First-principles data

Crystal, Symmetry, System, measured, Functional, Formation energy from the elements [eV per atom]
TeO2, Fm-3m, -, TeO2 (P41212): formation enthalpy -322.7 kJ/mol, r2SCAN+D4, -0.68
Sc3NiAl4Si, P-6, -, -, r2SCAN, -0.68
CaY2O4, Fd-3m, -, -, r2SCAN, -3.63
CrWO3(OH)3, R3, -, -, r2SCAN, -1.80
TiPdSb, P4/nmm, -, -, PBE, -0.50
NaBeAs, P4/nmm, -, -, HSE06, -0.47
C2HN3Cl4, P21/m, -, -, r2SCAN+D3, -0.05
Ti2CCl2, P-3m1, -, -, rev-vdW-DF2, -1.54
CuC2NH2I, P-1, -, -, r2SCAN+rVV10, -0.05
BaFeO3, P-3m1, -, -, r2SCAN+U, -2.13
kalsilite (KAlSiO4), P63, -, "formation enthalpy -2131.4 kJ/mol (kalsilite, 298.15 K)", r2SCAN0, -3.08
TiNiP, Pnma, -, -, r2SCAN+rVV10, -1.15
Cu2CoSnSe4, I-42m, -, -, r2SCAN, -0.35
PdClF, P21/c, -, -, r2SCAN, -0.98
ReOCl3, P42/mnm, -, -, r2SCAN+rVV10, -1.15
BaCa2Au2As2, Immm, spin-restricted, -, PBE, -0.94